OsO2 (P42/mnm); HSE06+D3; local spin moment on Os 0.86 μB
Mo3Zn2O8 (P63mc); SCAN; formation enthalpy -2.0 eV/atom
3R-ZrCl2; r2SCAN0; formation enthalpy -2.0 eV/atom [lab value: ZrCl2 (phase not stated): formation enthalpy -120 kcal/mol (single crystal, 298.15 K)]
perovskite GaNdO3; PET-OMat, harmonic, on a structure that the potential relaxed and DFT didn't (remark: without LO-TO splitting); highest Γ-point phonon frequency 631 cm^-1
EuMnO3 (Pnma); HSE06+D3; elastic stiffness coefficient c33 272 GPa; elastic stiffness coefficient c44 103 GPa; elastic stiffness coefficient c66 96.0 GPa
CsCl-type AgLa; DFT (PBEsol); cell volume per atom 26 Å³/atom [lab value: volume 26.58 Å³/atom (diffraction)]
ZnCu2SiS4 (Pmn21); DFT (r2SCAN); a-axis length 7.314 Å; unit-cell parameter b 6.406 Å; unit-cell parameter c 6.115 Å [lab value: a = 7.437, b = 6.4, c = 6.139 Å (296 K, diffraction, on the paper's own axes)]
skutterudite RhAs3; PBE0; calculated E_gap 0.6 eV
FeLa4Sb2Se10 (Pbcm); hybrid DFT (HSE06); local spin moment on Fe 3.42 μB
wurtzite AlN (P63mc); BLYP; frequency of the highest optical mode at Γ with LO–TO splitting 878 cm^-1 [lab value: zone-centre LO phonon 893 cm⁻¹ (single crystal, 298 K, A1, Raman spectroscopy)]
rocksalt LiBr; vdW-DF3-opt2; cell volume per atom 20 Å³/atom [lab value: volume 20.81 Å³/atom (diffraction)]
AlYO3 (Pnma); r2SCAN+D4; calculated min. direct gap 6.27 eV
antigorite m = 17 (Mg48Si34O147H62); DFT (r2SCAN); cohesive energy 5.22 eV/atom
Li2WO6Te (P21/c); r2SCANh; calculated E_gap 4.8 eV
cubic BaF2 (Fm-3m), on the r2SCAN structure; r2SCAN with independent particles and r2SCAN's gap, at 589 nm; refr. index 1.55; birefringence Δn 0.000 [lab value: refractive index 1.45]
cubanite (CuFe2S3) (Pnma); vdW-DF2; polycrystalline shear modulus G 22.6 GPa; aggregate Young's modulus 59.7 GPa; polycrystalline Poisson's ratio ν 0.320; elastic stiffness coefficient c11 93.7 GPa; elastic stiffness coefficient c12 35.0 GPa; elastic stiffness coefficient c13 34.2 GPa
chalcopyrite SnCdP2 (I-42d), structure from r2SCAN with the rVV10 vdW correction; hybrid DFT (HSE06); calculated min. direct gap 1.20 eV [lab value: band gap 1.17 eV]
CuBaSeF (P4/nmm); revPBE+D3; a-axis length 4.180 Å; unit-cell parameter c 9.123 Å [lab value: a = 4.239, c = 9.122 Å]
NaSb (P21/c); DFT (r2SCAN); formation enthalpy -0.5 eV/atom [lab value: formation enthalpy -66.11 kJ/mol (selected value of Hultgren et al.)]
pyrite-type NiSe2 (Pa-3); revPBE+D3 (remark: D3 may have made this false); longitudinal wave velocity v_l 4.91 km/s; v_T 2.62 km/s; Debye temperature (Θ_D) 342 K [lab value: Debye temperature 297 K (calorimetric, low-temperature limit)]
Sn2ZnNa2S6 (Fdd2); r2SCAN+D3; cell volume per atom 25 Å³/atom [lab value: volume 25.28 Å³/atom (293 K, diffraction)]
Tl2TeI6 (P21/c); HSEsol; a-axis length 7.654 Å; unit-cell parameter b 8.471 Å; unit-cell parameter c 13.350 Å; lattice angle β 124.25 ° [lab value: a = 7.765, b = 8.174, c = 13.756 Å (X-ray powder diffraction, on the paper's own axes)]
Ga4Pb4GeS12 (P-421c), using the r²SCAN-relaxed structure; r2SCANh; calculated E_gap 3.2 eV [lab value: band gap 2.28 eV (optical absorption edge)]
alpha-Ti (P63/mmc); r2SCANh; a-axis length 2.930 Å; unit-cell parameter c 4.637 Å [lab value: a = 2.95, c = 4.683 Å (293 K)]